Simulation summary

PBE+D3(BJ) predicts that a two-dimensional crystal of paraguanajuatite (Bi2Se3) (thickness of 3 layers) has an ionization potential of 5.50 eV.
PBE+D3(BJ) predicts that the neutral point defect Vac_{Te} in ordered GaTe0.5Se0.5 in P-3m1 (32-atom supercell) has an average outward breathing displacement of the defect's nearest neighbours of -0.295 Å and a maximum host-atom displacement of 0.311 Å.
PBE+D3(BJ) predicts that a two-dimensional crystal of WReS4 in Cm (layer count 1) has a heat of formation of -0.56 eV/atom.
HSE06@PBE gives TeO3 in C2/m a theoretical electronic band gap of 3.63 eV. In experiments on TeO3 (VF3-type rhombohedral (phase I, beta-TeO3), R-3c), the band gap is 3.25 eV (powder).
DFT-LDA gives PtNi2 in I4/mmm a DOS near EF (about ±0.2 eV) of 1.717 states/eV per atom, a mean Fermi velocity ⟨vF⟩ of 2.734 10⁵ m/s and a highest spin moment of any atom of 0.578 μ_B.
revPBE+D3 gives the (10-10) surface of 6H-ZnS in P63mc (10.8 Å film) a γ_surf of 1.19 J/m^2.
DFT (PBE) predicts that ordered In0.4Ga0.6As0.8Sb0.2 in Cm has a heat of formation of -0.27 eV/atom.
SevenNet-0 (machine-learned potential) gives a (010)-oriented surface of ordered Sc0.4In0.4Al0.2N in Imm2 (9.1 Å thin film) a γ_surf of 0.56 J/m^2.
rev-vdW-DF2 predicts that a sheet of Ge2SeTe in P21/m (1 layer) has a cleaving energy of 0.48 J/m^2.
DFT (PBEsol) predicts that the point defect Pb_{Ge} in W2MoGeSi5 in P1 (1/4 substitution) has a DOS near EF (about ±0.4 eV) of 0.155 states/eV per atom.
DFT (r2SCAN) predicts that HfSn3O8 in Cmmm has a theoretical electronic band gap of 2.28 eV.
DFT (PBE) gives a (001)-oriented surface of FeTi2S4 in C2/m (5.1 Å thin film) (remark: doubtful) a DOS near EF (about ±0.2 eV) of 0.682 states/eV per atom.